CdI2-type cobalt(II) bromide was studied in PBE0 (remark: of the electrons alone, at long wavelengths), where its refractive index n equals 1.85 and its birefringence Δn equals 0.320.

Within revPBE+D3, rocksalt potassium fluoride (remark: of the electrons alone, at long wavelengths) is found to have a refractive index n of 1.39 and a birefringence Δn of 0.000. As measured, it has a refractive index of 1.352 (single crystal, at 589 nm, 298 K).

Within r²SCAN0, tetragonal magnesium tantalate (MgTa2O6) [P42/mnm] (remark: of the electrons alone, at long wavelengths) is found to have a refractive index n of 2.04 and a birefringence Δn of 0.0874. In experiments on it, the refractive index is 2.18 (along c, direct focusing in a polarizing microscope).

zinc-blende CuCl [F-43m] was studied in B3LYP (remark: of the electrons alone, at long wavelengths), where its refractive index n equals 1.89 and its birefringence Δn equals 0.000. Experiment gives it a refractive index of 1.97 (nantokite).

KDP-type ammonium dihydrogen arsenate was studied in RPBE (remark: of the electrons alone, at long wavelengths), where its refractive index n equals 1.56 and its birefringence Δn equals 0.0843. Experiment gives it a refractive index of 1.58 (single crystal, at 550 nm, in the basal plane).

Within PBE0, BaEr2CuO5 [Pnma] (remark: of the electrons alone, at long wavelengths) is found to have a refractive index n of 2.04 and a birefringence Δn of 0.0519.

Within r2SCAN, clinopyroxene calcium magnesium metasilicate (remark: of the electrons alone, at long wavelengths) is found to have a refractive index n of 1.69 and a birefringence Δn of 0.0370. Experiment gives it a refractive index of 1.695 (powder, white light) and a size of the birefringence of 0.029 (diopside, at 589 nm).

monoclinic BaGa2O8Si2 [C2/c] was studied in revPBE (remark: of the electrons alone, at long wavelengths), where its refractive index n equals 1.68 and its birefringence Δn equals 0.0114.

Within PBE+D3, orthorhombic BaO5Tm2Zn [Pnma] (remark: of the electrons alone, at long wavelengths) is found to have a refractive index n of 2.12 and a birefringence Δn of 0.0214.

rutile tin dioxide [P42/mnm] was studied in BLYP (remark: of the electrons alone, at long wavelengths), where its refractive index n equals 2.26 and its birefringence Δn equals 0.0519. When SnO2 (P42/mnm) is measured, the refractive index is 2 (rutile, approximate) and the size of the birefringence is 0.096 (cassiterite, at 589 nm, mean value, natural mineral).

Within r2SCAN, cubic strontium nitrate (Sr(NO3)2) [Pa-3] (geometry optimized at the r²SCAN+rVV10 level) (remark: of the electrons alone, at long wavelengths) is found to have a refractive index n of 1.59 and a birefringence Δn of 0.000. Experimentally, it has a refractive index of 1.59 (at 589 nm).

Within PBE+D3, orthorhombic barium disilicate (remark: of the electrons alone, at long wavelengths) is found to have a refractive index n of 1.67 and a birefringence Δn of 0.0327. In the lab, it shows a refractive index of 1.617 (sanbornite (β, orthorhombic), at 589 nm, single value for biaxial crystal).

Within PBE+D3, 3C-silicon carbide [F-43m] (remark: of the electrons alone, at long wavelengths) is found to have a refractive index n of 2.64 and a birefringence Δn of 0.000. Measurements on it find a refractive index of 2.65 (cubic, at 589 nm). Measurements on SiC (α (4H or 6H)) find a size of the birefringence of 0.043 (single crystal, at 589 nm).

Within r²SCAN+rVV10 with independent particles and HSE06's gap, 2H-molybdenum diselenide (geometry optimized at the r²SCAN+rVV10 level) (remark: at long wavelengths) is found to have a refractive index n of 3.60 and a birefringence Δn of 0.749. When MoSe2 (P63/mmc) is measured, the refractive index is 4.93 (2H, at 590 nm, Kramers-Kronig reflectivity) and the size of the birefringence is 1.44 (layered, uniaxial, at 1550 nm, optically negative, spectroscopic ellipsometry).

CdCl2-type NiI2 [R-3m] was studied in B3LYP (remark: it relaxed far from the starting structure; of the electrons alone, at long wavelengths), where its refractive index n equals 1.93 and its birefringence Δn equals 0.658.

Within r²SCAN+rVV10 with independent particles and HSE06's gap, at long wavelengths, orthorhombic cesium lead bromide (geometry optimized at the r²SCAN+rVV10 level) is found to have a refractive index n of 2.04 and a birefringence Δn of 0.0444.